DFT results

## wurtz-stannite AgCd$_2$GaS$_4$, (001) plane strained biaxially by -3%
r²SCAN results
mean atomic volume: 22.7 Å^3/atom
measured: unstrained AgCd2GaS4 (Pmn21): volume 23.30 Å³/atom (293 K, diffraction)

## Rb2SnH5F (space group I4mm)
HSE results
C$_{33}$: 20.34 GPa
C$_{44}$: 6.39 GPa
Poisson's ratio ν$_H$ in the Hill approximation: 0.303
longitudinal wave speed c$_L$ in a polycrystal: 2.640 km/s
shear sound speed (polycrystalline): 1.402 km/s
Debye characteristic temperature from elastic data: 178.0 K

## AlB2-type CrB$_2$, (0001) plane strained biaxially by -1.5%
GGA-PBEsol results
mean density of states in a window of roughly ±0.2 eV centred on E$_F$: 0.733 states/eV per atom
average electron speed at the Fermi level: 2.899 10⁵ m/s
spin polarisation of the electronic states near the Fermi level: 48.61 %
maximum site-projected spin moment: 0.747 Bohr magnetons
magnetocrystalline anisotropy energy (positive for an easy axis): 0.011 meV atom⁻¹
E$_{MCA}$/V (easy axis positive): 0.232 MJ/m³
measured: CrB2 (P6/mmm): ordered moment 0.5 μB (for Cr, in a cycloidal order, by neutron scattering, on a very thin sample)

## Ti$_2$ZrCo$_3$ (space group No. 123)
GGA-PBEsol results
remark: without LO-TO splitting
highest Γ-point phonon frequency: 302 cm-1